Calculated properties

Q: What does PET-OMat-S+D3(BJ) (machine-learned potential) give for monoclinic silicon disulfide (P2<sub>1</sub>/c, #14)?
A: The average volume per atom is 22.3 Å³/atom.
In experiments on SiS2 (I-42d), the volume is 21.34 Å³/atom (diffraction).

Task: estimate the SevenNet-0+D3(BJ) (machine-learned potential) result for rhombohedral GaInS<sub>2</sub> (R3m, #160).
Answer: enthalpy of formation -0.64 eV per atom

Task: estimate the MEAM (force field) result for Cu3Au-type MnNi<sub>3</sub>.
Answer: Voigt–Reuss–Hill shear modulus 71.22 GPa, E<sub>Hill</sub> 188.2 GPa, elastic constant C<sub>11</sub> 238.4 GPa, elastic constant C<sub>12</sub> 143.4 GPa and elastic constant C<sub>44</sub> 93.45 GPa

Task: estimate the PBEsol result for rhombohedral As<sub>2</sub>K<sub>4</sub>Zn (R-3m, #166).
Answer: mass per unit volume 2.473 g/cc, mean NN distance 2.896 angstrom, unit cell dimension a 5.688 angstrom, c-axis length 26.72 angstrom and mean distance between the zinc site and the 2 closest atoms 2.291 angstrom
As measured, As2K4Zn (R-3m) has a = 5.753, c = 26.866 Å (293 K, diffraction).

Q: What does PBEsol+D3 give for monoclinic CdCl<sub>4</sub>Mg (P2/m, #10)?
A: The average volume per atom is 22.7 Å³/atom.

Task: estimate the SevenNet-l3i5 (machine-learned potential) result for orthorhombic HfN<sub>3</sub>VZr (Imm2, #44).
Answer: average volume per atom 11.0 Å³/atom

Q: What does PET-OMat-S (machine-learned potential) give for tetragonal Ga<sub>2</sub>NiRu (P4/mmm, #123)?
A: The Voigt–Reuss–Hill shear modulus is 66.37 GPa, the E<sub>Hill</sub> is 175.6 GPa, the elastic constant C<sub>11</sub> is 233.5 GPa, the elastic constant C<sub>12</sub> is 132.3 GPa, the elastic constant C<sub>13</sub> is 123.5 GPa and the elastic constant C<sub>33</sub> is 262.9 GPa.

Q: What does PBEsol give for monoclinic CoRuSi<sub>2</sub> (P2<sub>1</sub>, #4) (-3% biaxial strain parallel to (001))?
A: The density of states within about 0.2 eV of the Fermi energy is 0.710 states/eV per atom, the strain energy is 23.31 meV atom⁻¹ and the average in-plane normal stress (+ tensile, − compressive) is -11.17 GPa.

Task: estimate the HSE06@PBE result for BaCaF4 (R-3m) (+1.5% biaxial strain in the (11-20) plane, other dimensions held).
Answer: computed band gap 8.51 eV

Task: estimate the HSE06@PBE result for trigonal S<sub>5</sub>SeSn<sub>3</sub> (P3m1, #156) (-1.5% uniaxial deformation along [0001]).
Answer: computed band gap 1.49 eV

Q: What does Tersoff (force field) give for zinc oxide (+2.4% uniaxial deformation along [0001])?
A: The average volume per atom is 11.9 Å³/atom.
Experiment gives unstrained ZnO (P63mc) a volume of 11.80 Å³/atom (diffraction).

Task: estimate the LDA result for rhombohedral GaGe<sub>2</sub>SbTe<sub>5</sub> (R3m, #160) (remark: doubtful).
Answer: density of states within about 0.2 eV of the Fermi energy 0.363 states/eV per atom

Q: What does mBJ give for tetragonal hafnium diselenide (P4<sub>2</sub>/nmc, #137)?
A: The computed direct gap E<sub>g</sub>,dir is 0.953 eV.
Experimentally, HfSe2 (1T, P-3m1) has a smallest direct gap of 2.02 eV (reflectivity).

Q: What does PBEsol give for rhombohedral AlILiP (R3m, #160)?
A: The Fermi-surface average of v<sub>F</sub> is 2.734 10⁵ m/s.

Task: estimate the r2SCAN result for trigonal BiGaIn<sub>2</sub>P<sub>2</sub> (P3m1, #156) (-1% biaxial strain parallel to (0001)).
Answer: unit cell dimension a 4.232 angstrom, c-axis length 10.52 angstrom, mass per unit volume 5.802 g/cc, mean NN distance 2.513 angstrom, minimum first-shell distance around In 2.566 angstrom and longest In–neighbour distance in the first coordination sphere 2.902 angstrom

Q: What does PBEsol give for Na2La2Si3O10 (I4/mmm) (remark: without LO-TO splitting)?
A: The maximum zone-center phonon frequency (no LO-TO splitting) is 1046 cm⁻¹.

Task: estimate the PBEsol result for w-boron nitride (P6<sub>3</sub>mc, #186) (+1.6% biaxial strain parallel to (11-20)).
Answer: strain along the (11-20) plane normal -0.313 %

Q: What does PBEsol give for β-Ge3N4 (P63/m)?
A: The Voigt–Reuss–Hill shear modulus is 80.03 GPa, the E<sub>Hill</sub> is 210.2 GPa, the elastic constant C<sub>11</sub> is 297.0 GPa, the elastic constant C<sub>12</sub> is 157.6 GPa and the elastic constant C<sub>13</sub> is 93.48 GPa.
Measurements on Ge3N4 (γ, spinel, Fd-3m) find a shear modulus of 141 GPa (nanoindentation).

Task: estimate the SevenNet-0 (machine-learned potential) result for TiCoNiSi6 (P3m1).
Answer: compression modulus 156 GPa

Task: estimate the LDA result for Zr2Ti2NbN5 (C2/m) (-3% biaxial strain in the (001) plane, other dimensions held).
Answer: density of states within about 0.2 eV of the Fermi energy 0.373 states/eV per atom

Q: What does PBE give for Al (P6/mmm)?
A: The average volume per atom is 17.2 Å³/atom.
Measurements on Al (Fm-3m) find a volume of 16.41 Å³/atom (diffraction).

Q: What does LAK give for CaY2CrO6 (R-3) (at 4 GPa)?
A: The density of states within about 0.2 eV of the Fermi energy is 0.510 states/eV per atom, the spin polarization near the Fermi level is 100 % and the maximum spin magnetic moment on a single atom is 2.132 μ_B.

Q: What does PBE give for cubic CsLiO<sub>6</sub>Ta<sub>2</sub> (Fm-3m, #225)?
A: The compression modulus is 186 GPa.

Q: What does PET-OMat-S (machine-learned potential) give for HfSnPt2S8 (C2/m)?
A: The lowest optical phonon frequency at Γ (imaginary shown as negative) is -55.66 cm⁻¹.